Computed values

HSE06 hybrid DFT run on scheelite-type strontium molybdate(VI) in I4₁/a, #88, Co dopant on a Mo site (Co_Mo), substituted fraction x = 1/8 (remark: doubtful) finished: theoretical largest spacing between adjacent energy levels near the Fermi level = 1.481 eV
HSE06 hybrid DFT run on CsKAgSb in Ama2, #40 finished: theoretical largest spacing between adjacent energy levels near the Fermi level = 1.849 eV, theoretical energy gap between occupied and unoccupied states = 1.849 eV
LC-ωPBE run on titanium trisulphide (TiS₃) in P2₁/m, #11, Zr dopant on a Ti site (Zr_Ti), substituted fraction x = 1/8 finished: theoretical largest spacing between adjacent energy levels near the Fermi level = 5.930 eV, theoretical energy gap between occupied and unoccupied states = 5.930 eV; vs observed: undoped TiS3 (P21/m): band gap = 1.3 eV
HSE06 hybrid DFT run on Hf₃VO₈ in C2/m, #12 (remark: doubtful) finished: theoretical largest spacing between adjacent energy levels near the Fermi level = 2.758 eV
DD-RSH-CAM run on tristrontium diphosphide (Sr₃P₂) in P-3m1, #164, neutral Xe interstitial (Xeᵢ), 30-atom supercell finished: theoretical largest spacing between adjacent energy levels near the Fermi level = 1.265 eV, theoretical energy gap between occupied and unoccupied states = 1.265 eV
HSE06 hybrid DFT run on InGaP2 in P1 finished: theoretical largest spacing between adjacent energy levels near the Fermi level = 1.927 eV, theoretical energy gap between occupied and unoccupied states = 1.927 eV; vs observed: In0.5Ga0.5P (alloy): band gap = 1.99 eV (13 K, direct)
r2SCAN meta-GGA run on ordered Rb₀.₅K₀.₅Br₀.₅I₀.₅ in P4/mmm, #123, neutral I-site vacancy (V_I), 32-atom supercell finished: theoretical largest spacing between adjacent energy levels near the Fermi level = 3.644 eV, theoretical energy gap between occupied and unoccupied states = 0.534 eV
B3PW91 run on ordered Mg₀.₅Cd₀.₅Se in P3m1, #156, neutral Se-site vacancy (V_Se) (site 6 of 6), 48-atom supercell finished: theoretical largest spacing between adjacent energy levels near the Fermi level = 1.658 eV, theoretical energy gap between occupied and unoccupied states = 1.658 eV
DD-r²SCANH run on CaV2O6 in C2/m, Se substituting for O (site 1 of 3), 1 in 36 finished: theoretical largest spacing between adjacent energy levels near the Fermi level = 3.791 eV, theoretical energy gap between occupied and unoccupied states = 3.791 eV
DD-RSH-CAM run on KCdN₃O₆ in R3, #146 finished: theoretical largest spacing between adjacent energy levels near the Fermi level = 7.138 eV, theoretical energy gap between occupied and unoccupied states = 7.138 eV
DFT (PBEsol) run on CsNaSe in P4/nmm, #129, neutral Na-site vacancy (V_Na), 24-atom supercell (remark: doubtful: the moment doesn't fit the electron count, so bands are partly filled on this k-mesh) finished: theoretical largest spacing between adjacent energy levels near the Fermi level = 2.154 eV, theoretical energy gap between occupied and unoccupied states = 0.000 eV
DFT-LDA run on MoSSe, Cl substituting for S in a sheet, 1 in 12 finished: theoretical largest spacing between adjacent energy levels near the Fermi level = 1.345 eV, theoretical energy gap between occupied and unoccupied states = 0.000 eV
GW (G0W0 from r²SCAN) run on Sc₃InAl₂N₆ in C2/m, #12 finished: theoretical largest spacing between adjacent energy levels near the Fermi level = 2.444 eV, theoretical energy gap between occupied and unoccupied states = 2.444 eV
HSE06 hybrid DFT run on ordered CdS₀.₃₇₅Se₀.₃₇₅Te₀.₂₅ in Pm, #6, neutral Se-on-S antisite (Se_S) (site 1 of 2), 32-atom supercell finished: theoretical largest spacing between adjacent energy levels near the Fermi level = 1.306 eV, theoretical energy gap between occupied and unoccupied states = 1.306 eV
GW (G0W0 from r²SCAN) run on chalcopyrite ZnSiP2 in I-42d, Sn substituting for Si, 10% Sn finished: theoretical largest spacing between adjacent energy levels near the Fermi level = 2.002 eV, theoretical energy gap between occupied and unoccupied states = 2.002 eV; vs observed: ZnSiP2 (chalcopyrite, I-42d): band gap = 2.13 eV (300 K, pseudodirect, undoped)
DD-r²SCANH run on Cd₅HgS₃Se₃ in P3m1, #156, Mn dopant on a Cd site (Mn_Cd) (site 1 of 5), substituted fraction x = 1/15 finished: theoretical largest spacing between adjacent energy levels near the Fermi level = 1.370 eV, theoretical energy gap between occupied and unoccupied states = 1.370 eV, net magnetic moment of the simulation cell (spin only) = 5 μ_B, largest local spin magnetic moment μ_spin = 4.503 μ_B
r2SCAN meta-GGA run on LiSbS₂ in R-3, #148, neutral Cu interstitial (Cuᵢ), 48-atom supercell finished: theoretical largest spacing between adjacent energy levels near the Fermi level = 1.319 eV, theoretical energy gap between occupied and unoccupied states = 0.000 eV
HSE06 hybrid DFT run on Ba2CuSi2O7 in P-421m, S substituting for O (site 1 of 3), 1 in 28 (remark: doubtful) finished: theoretical largest spacing between adjacent energy levels near the Fermi level = 3.360 eV
HSE06 hybrid DFT run on KIBr₂ in R-3m, #166 finished: theoretical largest spacing between adjacent energy levels near the Fermi level = 3.038 eV, theoretical energy gap between occupied and unoccupied states = 3.038 eV
PBEsol0 run on Zr₂PtS₆ in P-3m1, #164 finished: theoretical largest spacing between adjacent energy levels near the Fermi level = 1.792 eV, theoretical energy gap between occupied and unoccupied states = 1.792 eV
DFT-LDA run on Rb₂Li₂ThO₄ in C2/m, #12, S dopant on an O site (S_O) (4-fold site), substituted fraction x = 1/16 finished: theoretical largest spacing between adjacent energy levels near the Fermi level = 3.315 eV, theoretical energy gap between occupied and unoccupied states = 3.315 eV
HSE06 hybrid DFT run on Mg7ZnO8 in Cm, neutral O vacancy (site 7 of 8), 32-atom cell finished: theoretical largest spacing between adjacent energy levels near the Fermi level = 2.141 eV, theoretical energy gap between occupied and unoccupied states = 2.141 eV
r²SCANh run on lanthanum diselenide (LaSe₂) in P2₁/c, #14, Te dopant on a Se site (Te_Se) (next to 1 Se), substituted fraction x = 1/16 finished: theoretical largest spacing between adjacent energy levels near the Fermi level = 0.761 eV, theoretical energy gap between occupied and unoccupied states = 0.761 eV; vs observed: LaSe2 (P21/c): band gap = 1.06 eV (film, optical transmission)
DD-RSH-CAM run on Cd₃Zn₃SSe₅ in P3m1, #156 finished: theoretical largest spacing between adjacent energy levels near the Fermi level = 1.921 eV, theoretical energy gap between occupied and unoccupied states = 1.921 eV
HSE06 hybrid DFT run on Tl₃CO₃F in P6₃/m, #176, B dopant on a C site (B_C), substituted fraction x = 1/4 (remark: doubtful: the k-mesh, or the interpolation on it, may be too coarse) finished: theoretical largest spacing between adjacent energy levels near the Fermi level = 2.109 eV, net magnetic moment of the simulation cell (spin only) = 0.500 μ_B, largest local spin magnetic moment μ_spin = 0.138 μ_B
HSE06 hybrid DFT run on In₃Al₃PAs₅ in Pm, #6, Zn dopant on an Al site (Zn_Al) (next to 3 As and 1 P), substituted fraction x = 1/6 finished: theoretical largest spacing between adjacent energy levels near the Fermi level = 1.275 eV, theoretical energy gap between occupied and unoccupied states = 0.000 eV
HSE06 hybrid DFT run on ordered Cd₀.₁₂₅Zn₀.₈₇₅Te in P3m1, #156, neutral Te-site vacancy (V_Te) (site 8 of 8), 48-atom supercell finished: theoretical largest spacing between adjacent energy levels near the Fermi level = 1.898 eV, theoretical energy gap between occupied and unoccupied states = 1.898 eV
HSE06 hybrid DFT run on Cd8Se5Te3 in Pm, neutral Te-on-Se antisite (site 2 of 5), 32-atom cell finished: theoretical largest spacing between adjacent energy levels near the Fermi level = 1.234 eV, theoretical energy gap between occupied and unoccupied states = 1.234 eV
mTASK run on AgCo₂GaF₈ in Cmmm, #65, neutral H interstitial (Hᵢ), 24-atom supercell (remark: not the ground state) finished: theoretical largest spacing between adjacent energy levels near the Fermi level = 1.930 eV, theoretical energy gap between occupied and unoccupied states = 0.000 eV
LAK run on Zn₃SSe₂ in P3m1, #156 finished: theoretical largest spacing between adjacent energy levels near the Fermi level = 2.430 eV, theoretical energy gap between occupied and unoccupied states = 2.430 eV
DD-RSH-CAM run on zirconium orthogermanate (ZrGeO₄) in C2/c, #15 finished: theoretical largest spacing between adjacent energy levels near the Fermi level = 6.993 eV, theoretical energy gap between occupied and unoccupied states = 6.993 eV
PBE0-1/3 run on tritin tetraoxide (Sn₃O₄) in P2₁/c, #14, Co dopant on a Sn site (Co_Sn) (6-fold site), substituted fraction x = 1/12 (remark: doubtful: the moment doesn't fit the electron count, so bands are partly filled on this k-mesh) finished: theoretical largest spacing between adjacent energy levels near the Fermi level = 1.447 eV, theoretical energy gap between occupied and unoccupied states = 0.000 eV, net magnetic moment of the simulation cell (spin only) = 1.5 μ_B, largest local spin magnetic moment μ_spin = 2.134 μ_B; vs observed: Sn3O4 (P21/c): band gap = 2.61 eV (nanostructure, diffuse reflectance)